{"compound": "tetragonal Ta4Fe2NiPtSn4", "space_group": "I-4", "method": "AM05", "cell volume per atom [Å^3/atom]": 17.9}
{"compound": "orthorhombic Ga2STe2", "space_group": "Imm2", "system": "-1.5% isotropic strain within the (100) plane", "method": "PET-OMAD-S+D3(BJ) (machine-learned potential)", "cell volume per atom [Å^3/atom]": 25.3}
{"compound": "IrPt4", "space_group": "Immm", "method": "SevenNet-l3i5 (machine-learned potential)", "cell volume per atom [Å^3/atom]": 15.5}
{"compound": "trigonal ZrMoSi2C4", "space_group": "P3m1", "system": "P3m1 site ordering, fraction of unlike pairs = 40%", "method": "PET-MAD-S 1.6 (machine-learned potential)", "cell volume per atom [Å^3/atom]": 12.5}
{"compound": "monoclinic Ba2UP2O10", "space_group": "C2/m", "system": "+0.75% isotropic strain within the (100) plane", "method": "DFT (r2SCAN)", "cell volume per atom [Å^3/atom]": 15.8, "expt.": "unstrained Ba2UP2O10 (C2/m): volume 15.35 Å³/atom (293 K, diffraction)"}
{"compound": "CaTiF5", "space_group": "C2/c", "method": "r2SCAN+D3(BJ)", "cell volume per atom [Å^3/atom]": 14.8, "expt.": "volume 14.94 Å³/atom (293 K, diffraction)"}
{"compound": "B2 FeAl", "system": "+2% uniaxial strain parallel to [110]", "method": "MEAM (force field)", "cell volume per atom [Å^3/atom]": 12.5, "expt.": "unstrained FeAl (Pm-3m): volume 12.32 Å³/atom (diffraction)"}
{"compound": "triclinic C8H9NOS", "space_group": "P-1", "system": "pressurized to 1.5 GPa", "method": "HSE06+D3(BJ)", "cell volume per atom [Å^3/atom]": 8.9, "expt.": "C8H9NOS (P-1) at ambient pressure: volume 10.35 Å³/atom (223 K, diffraction)"}
{"compound": "Cs2RbFeF6", "space_group": "I4/m", "system": "spins alternating (001) planes", "method": "DFT (PBEsol)", "cell volume per atom [Å^3/atom]": 19.3}
{"compound": "cubic Nb-Ag compound NbAg3", "space_group": "Fm-3m", "method": "DFT (r2SCAN)", "cell volume per atom [Å^3/atom]": 17.3}
{"compound": "rhombohedral Ba6Mn2N6O", "space_group": "R-3", "method": "hybrid DFT (HSE06)", "cell volume per atom [Å^3/atom]": 20.8}
{"compound": "tetragonal Al-Ag-Zn compound AlAg5Zn2", "space_group": "I4/mmm", "method": "PET-OMAD-S (machine-learned potential)", "cell volume per atom [Å^3/atom]": 15.7}